cubic Cd3BeTe4 (P-43m), temperature: 300
functional: GGA-PBEsol
lattice thermal conductivity in its best direction at 300 K by the Boltzmann equation in PBEsol: 4.62 W/(m K)
mean lattice thermal conductivity with one isotope of each element at 300 K by the Boltzmann equation in PBEsol: 4.71 W/(m K)
share of the heat-carrying phonons' scattering that is by four-phonon collisions at 300 K by the Boltzmann equation in PBEsol: 22.0 %
free path beyond which half of the heat is carried at 300 K by the Boltzmann equation in PBEsol: 77.0 nm
lattice thermal conductivity along a at 300 K by the Boltzmann equation in PBEsol: 4.62 W/(m K)
lattice thermal conductivity along b at 300 K by the Boltzmann equation in PBEsol: 4.62 W/(m K)

orthorhombic SrDy2O4 (Pnma)
functional: r²SCAN
remark: 4f levels left out
calculated band gap: 4.25 eV

trigonal Na2CdTeS (P3m1)
functional: Boltzmann equation in r²SCAN
share of the lattice thermal conductivity that is tunnelling between modes at 300 K by the Boltzmann equation in r2SCAN: 12.97 %
ratio of the best direction's lattice thermal conductivity to the worst's at 300 K by the Boltzmann equation in r2SCAN: 1.85
lattice thermal conductivity in its worst direction at 300 K by the Boltzmann equation in r2SCAN: 0.63 W/(m K)
mean width of the phonons, as a share of their frequency, at 300 K by the Boltzmann equation in r2SCAN: 6.01 %
mean lattice thermal conductivity at 300 K by the Boltzmann equation in r2SCAN: 0.99 W/(m K)

B3 CaTe
functional: HSE06
calculated band gap: 3.85 eV
measured: CaTe (Fm-3m): optical gap = 4.1 eV